Computed values

Compound  Symmetry  System  Theory  Remark  Result  measured
TlSe-type In₀.₅Ga₀.₅Te  -  (110) plane strained biaxially by +2%, remaining dimensions unchanged  HISS  -  computed smallest direct gap 0.471 eV; energy relative to the unstrained cell 5.052 meV/atom; mean in-plane stress, positive in tension 1.249 GPa  -
Ag₂GaBO₄  I4̄  -  HSE  -  computed smallest direct gap 2.454 eV  -
GaAl2BP4  P3m1  -  HSE  -  computed smallest direct gap 1.574 eV  -
Al₆PAs₂Sb₃  P3m1  under biaxial strain of -0.75% in the (0001) plane  M05  -  computed smallest direct gap 1.617 eV  -
LiO  C2/m  uniaxial [010] strain of -1.2%  GAM  -  computed smallest direct gap 2.929 eV  unstrained LiO (P63/mmc): optical gap 3.0 eV (powder, 295 K, UV/Vis diffuse reflectance)
ordered AlAs₀.₅Sb₀.₅  Pmm2  -  LAK  -  computed smallest direct gap 1.185 eV  -
GePtS₂Se₂  Imm2  lattice fixed to that of SnPtS₂Se₂  GW (G₀W₀@r2SCAN)  -  computed smallest direct gap 1.151 eV  -
rutile (TiO₂)  -  sheared by +5.4% between the [110] and [001] axes  r²SCAN  -  computed smallest direct gap 2.187 eV  unstrained TiO2 (rutile, P42/mnm): smallest direct gap 3.2 eV
GaAl₃SbAs₃  R3m  -3.6% axial strain along [11̄00] at fixed cross-section  SCAN+rVV10  -  computed smallest direct gap 0.907 eV  -
Zn₂Si₂PAs₃  C2  under biaxial strain of +1% in the (001) plane  DD-RSH-CAM  -  computed smallest direct gap 1.837 eV  -
SnSi3  P2/m  -  HSE  -  computed smallest direct gap 0.615 eV  -
BaSiTeO₆  P6̄c2  -  GGA-PBEsol  -  computed smallest direct gap 3.579 eV  -
B2Sc3N5  R3m  -  r²SCAN  -  computed smallest direct gap 2.617 eV  -
Hg₃S₂Se  Cmc2₁  -  HSE  -  computed smallest direct gap 0.251 eV  -
SrCaYAgSe₄  P2/m  (001) plane strained biaxially by +1.6%, remaining dimensions unchanged  HSE  -  computed smallest direct gap 2.321 eV  -
rocksalt ScN  Fm3̄m  uniaxial [111] strain of +1.5%  HSEsol  -  computed smallest direct gap 1.827 eV; energy relative to the unstrained cell 3.365 meV/atom; uniaxial stress, positive in tension 6.686 GPa  unstrained ScN (rock-salt, Fm-3m): smallest direct gap 2.1 eV
hexagonal delafossite ScCuO₂  -  at 7.5 GPa  HSE  -  computed smallest direct gap 3.855 eV  ScCuO2 (3-layer polytype, R-3m) at ambient pressure: optical gap 3.88 eV (powder, UV-vis absorption spectra)
Cs₂AgBiBr₆  Fm3̄m  -  HSE06@PBE  -  computed smallest direct gap 3.243 eV  Cs2AgBiBr6 (Fm-3m): smallest direct gap 2.5 eV (film, optical absorption)
Ag2H6N2IBr  Pm  -  mBEEF  doubtful: it relaxed to a cell whose proportions differ from the given one's by over 8%  computed smallest direct gap 3.340 eV  -
HP3-SiS₂  -  under biaxial strain of +1.6% in the (110) plane  HSE  -  computed smallest direct gap 4.409 eV  -
half-Heusler TiPtGe  F-43m  -0.8% biaxial strain in the (001) plane  RS-DDH  -  computed smallest direct gap 2.165 eV  -
CsKNa₂Te₂  P4mm  under biaxial strain of +1.2% in the (110) plane  DD-RSH-CAM  -  computed smallest direct gap 3.489 eV  -
CdHfO₃  Cmcm  lattice fixed to that of CaHfO₃  DD-r2SCANH  -  computed smallest direct gap 4.866 eV  -
LaYO₄  P1  -  GGA-PBEsol  -  computed smallest direct gap 2.755 eV  -
ordered Sn₀.₂₅Si₀.₂₅Ge₀.₅  P3m1  at 1.5 GPa  MVS  -  computed smallest direct gap 0.240 eV  -
GaAlIn₂Sb₄  Cm  -  GGA-PBEsol  doubtful: the gap is so narrow that the bands may be crossed or inverted  computed smallest direct gap 0.063 eV  -
BaZnBO₃F  P6̄  (112̄0) plane strained biaxially by +3%, remaining dimensions unchanged  r²SCAN  -  computed smallest direct gap 4.570 eV  -
monoclinic HfO₂  -  sheared by +3.38% between the [001] and [010] axes  PBE0-1/3  -  computed smallest direct gap 7.269 eV  unstrained HfO2 (monoclinic, P21/c): smallest direct gap 5.61 eV (powder, 300 K, diffuse reflectance)
BaCdPH  P6₃mc  lattice fixed to that of BaCaPH  HSE  -  computed smallest direct gap 1.162 eV  -
orthorhombic CsPbBr₃  -  uniaxial [001] strain of -0.8%  HSE  -  computed smallest direct gap 3.860 eV  -
BiInO₃  Cm  -  r2SCAN+D4  -  computed smallest direct gap 3.566 eV  -
SrCu₂Se₂  P3̄m1  -  HISS+SOC  -  computed smallest direct gap 2.093 eV; hole mass (harmonic mean over directions) 0.333 m_e  -